Simulation summary

r2SCAN meta-GGA run on MnP-type AsMo finished: mean atomic volume = 16.3 Å^3/atom
MS1 run on monoclinic Cl2HgO2Sn2 [C2/m, No. 12] finished: mean atomic volume = 23.3 Å^3/atom
GGA-PBEsol run on GaAlBSb3 [Cm] finished: mean atomic volume = 24.8 Å^3/atom
GGA-PBEsol run on trigonal CoO6Sb2 [P-31m, No. 162] (remark: not the ground state) finished: mean atomic volume = 11.5 Å^3/atom [measured: CoO6Sb2 (P42/mnm): volume = 11.14 Å³/atom (diffraction)]